BaSrCoPb3 (Fddd) was studied in DFT (PBE), where its magnetic moment per atom equals 0.00 Bohr magnetons per atom.
Within rev-vdW-DF2, montroydite (mercury oxide) (remark: doubtful) is found to have a calculated electronic band gap of 1.03 eV. In experiments on it, the band gap is 2.19 eV (powder, photoconductivity).
Within DFT (r2SCAN), the Sc-Au-Al compound ScAuAl (P$\bar{6}$2c) is found to have a calculated electronic band gap of 0.00 eV.
Within GFN1-xTB (tight binding), titanium tin platinum sulfide (Ti$_{2}$SnPtS$_{8}$) (P3m1) ((0001)-plane biaxial strain: -1.6%) (remark: doubtful: it relaxed to a cell whose proportions differ from the given one's by over 8%) is found to have a volume of 16.7 Å3/atom.